DFT results

## chalcopyrite zinc germanium diarsenide
DFT-r2SCAN results
shear modulus of a randomly oriented polycrystal: 44.0 GPa
E (polycrystalline average): 109 GPa
polycrystalline Poisson's ratio ν: 0.240
C11: 110 GPa
C12: 49.1 GPa
C13: 50.0 GPa

## NaCl-type strontium monotelluride
DFT-HSE06 results
shear modulus of a randomly oriented polycrystal: 21.7 GPa
E (polycrystalline average): 53.7 GPa
polycrystalline Poisson's ratio ν: 0.238
C11: 79.6 GPa
C12: 11.5 GPa
C13: 11.5 GPa

## tetragonal thallium indium selenide (I4/mcm, no. 140)
DFT-PBEsol results
shear modulus of a randomly oriented polycrystal: 14.9 GPa
E (polycrystalline average): 38.4 GPa
polycrystalline Poisson's ratio ν: 0.287
C11: 46.3 GPa
C12: 18.0 GPa
C13: 17.5 GPa
experiment: C11 = 42.11 GPa (single crystal, ultrasonic pulse-echo overlap), C12 = 12.59 GPa (single crystal, ultrasonic pulse-echo overlap), C13 = 8.93 GPa (single crystal, ultrasonic pulse-echo overlap)

## beta-gallia
BLYP results
shear modulus of a randomly oriented polycrystal: 65.5 GPa
E (polycrystalline average): 171 GPa
polycrystalline Poisson's ratio ν: 0.305
C11: 202 GPa
C12: 106 GPa
C13: 102 GPa
experiment: shear modulus = 88 GPa (β, single crystal), Young's modulus = 228 GPa (β, single crystal), Poisson's ratio = 0.295 (β, Voigt average from measured single-crystal stiffnesses)

## Ta4AlC3 (P63/mmc)
AM05 results
shear modulus of a randomly oriented polycrystal: 161 GPa
E (polycrystalline average): 399 GPa
polycrystalline Poisson's ratio ν: 0.236
C11: 471 GPa
C12: 161 GPa
C13: 154 GPa
experiment: shear modulus = 132 GPa, Young's modulus = 324 GPa (β, 413 MAX phase), Poisson's ratio = 0.23 (β)

## Ta2AlC MAX phase (P63/mmc, no. 194)
SCAN results
shear modulus of a randomly oriented polycrystal: 128 GPa
E (polycrystalline average): 319 GPa
polycrystalline Poisson's ratio ν: 0.246
C11: 361 GPa
C12: 136 GPa
C13: 138 GPa
experiment: shear modulus = 121 GPa (211 MAX phase), Young's modulus = 292 GPa (211 MAX phase), Poisson's ratio = 0.2 (211 MAX phase)

## cubic tantalum monocarbide
vdW-DF-cx results
shear modulus of a randomly oriented polycrystal: 228 GPa
E (polycrystalline average): 560 GPa
polycrystalline Poisson's ratio ν: 0.227
C11: 776 GPa
C12: 125 GPa
C13: 125 GPa
experiment: shear modulus = 220 GPa (B1, 300 K), Young's modulus = 560 GPa, Poisson's ratio = 0.24 (face centered cubic), C11 = 550 GPa (B1, single crystal, neutron data), C12 = 150 GPa (B1, single crystal, neutron data)

## aluminium nitride
B3LYP results
shear modulus of a randomly oriented polycrystal: 137 GPa
E (polycrystalline average): 336 GPa
polycrystalline Poisson's ratio ν: 0.225
C11: 408 GPa
C12: 128 GPa
C13: 94.5 GPa
experiment: shear modulus = 131 GPa (ceramic, average over several tests, plate impact tests), Young's modulus = 350 GPa (typical value), Poisson's ratio = 0.234 (polycrystal, ultrasonic), C11 = 410 GPa, C12 = 140 GPa (wurtzite, 300 K), C13 = 99 GPa

## AuGa2 (Fm-3m)
OFR2 results
shear modulus of a randomly oriented polycrystal: 17.6 GPa
E (polycrystalline average): 49.9 GPa
polycrystalline Poisson's ratio ν: 0.417
C11: 115 GPa
C12: 92.4 GPa
C13: 92.4 GPa

## Ti2AlC MAX phase
PBE+D3 results
shear modulus of a randomly oriented polycrystal: 124 GPa
E (polycrystalline average): 291 GPa
polycrystalline Poisson's ratio ν: 0.175
C11: 323 GPa
C12: 66.4 GPa
C13: 67.1 GPa
experiment: shear modulus = 119 GPa (MAX phase, hexagonal), Young's modulus = 277.6 GPa (300 K, resonant ultrasound spectroscopy), Poisson's ratio = 0.19

## hexagonal tungsten monocarbide
r2SCAN0 results
shear modulus of a randomly oriented polycrystal: 333 GPa
E (polycrystalline average): 797 GPa
polycrystalline Poisson's ratio ν: 0.197
C11: 812 GPa
C12: 260 GPa
C13: 178 GPa
experiment: shear modulus = 262 GPa (298 K), Young's modulus = 669 GPa (ceramic, 298 K, self-bonded sintered compact), Poisson's ratio = 0.22 (298 K), C11 = 720 GPa (single crystal, ultrasonic pulse-echo), C12 = 254 GPa (single crystal, ultrasonic pulse-echo), C13 = 267 GPa (single crystal)

## rock-salt lead(II) telluride
DFT-r2SCAN results
shear modulus of a randomly oriented polycrystal: 26.2 GPa
E (polycrystalline average): 65.2 GPa
experiment: shear modulus = 21.1 GPa (300 K, ultrasonic pulse-echo), Young's modulus = 54.1 GPa (300 K, from measured sound speeds, ultrasonic pulse-echo)